DFT results

In the lab, MgGeO3 (C2/c) shows a volume of 10.88 Å³/atom (293 K, diffraction). With r2SCAN meta-GGA, we obtain for magnesium metagermanate (MgGeO3) (space group Pna21, #33) a volume per atom of 9 Å^3/atom.
Calculations on LuCuCd2Se4 (space group P3m1, #156) with r²SCAN+rVV10 yield a volume per atom of 25 Å^3/atom.
Calculations on RaAgAu (space group P63/mmc, #194) with r2SCAN meta-GGA yield a volume per atom of 31 Å^3/atom.
With r²SCAN+D4, we obtain for ZnGeCl4 (space group P21/m) a volume per atom of 28 Å^3/atom.
In the lab, TlH2PO4 (P21/c) shows a volume of 13.37 Å³/atom (300 K, diffraction). With r²SCAN+rVV10, we obtain for thallium dihydrogen phosphate (TlH2PO4) (space group Pca21, #29) a volume per atom of 13 Å^3/atom.
With r2SCAN meta-GGA, we obtain for Y2NiAs2 (space group P63/mmc, #194) a volume per atom of 21 Å^3/atom.
In experiments on InI (Cmcm), the volume is 37.20 Å³/atom (diffraction). With r²SCAN+rVV10, we obtain for indium(I) iodide (InI) (space group Pm-3m, #221) (NM calculation) a volume per atom of 36 Å^3/atom.
Calculations on Li3CaCu2 (space group P6/mmm, #191) with DFT (PBEsol) yield a volume per atom of 17 Å^3/atom.
In experiments on Li2AuGa (F-43m), the volume is 14.81 Å³/atom (diffraction). Calculations on Li2AuGa (space group F-43m, #216) with r2SCAN meta-GGA yield a volume per atom of 15 Å^3/atom.
With HSE06 hybrid DFT, we obtain for Sr2ZnTeO6 (space group Fm-3m, #225) a volume per atom of 13 Å^3/atom.
With r2SCAN meta-GGA, we obtain for thallium formate (TlHCO2) (space group C2/c, #15) a volume per atom of 17 Å^3/atom.
With r2SCAN meta-GGA, we obtain for Ag7O8 (space group Fm-3m, #225) a volume per atom of 16 Å^3/atom.
Calculations on Sr2AlVO6 (space group Fm-3m, #225) with r2SCAN meta-GGA yield a volume per atom of 11 Å^3/atom.
Calculations on YScS2 (space group Fd-3m, #227) with DFT (PBEsol) yield a volume per atom of 19 Å^3/atom.
Experimentally, Cs2MgH4 (Pnma) has a volume of 23.59 Å³/atom (diffraction). With r2SCAN meta-GGA, we obtain for Cs2MgH4 (space group C2/m) a volume per atom of 24 Å^3/atom.
Calculations on Li2ThCl6 (space group C2/m, #12) with r²SCAN+rVV10 yield a volume per atom of 25 Å^3/atom.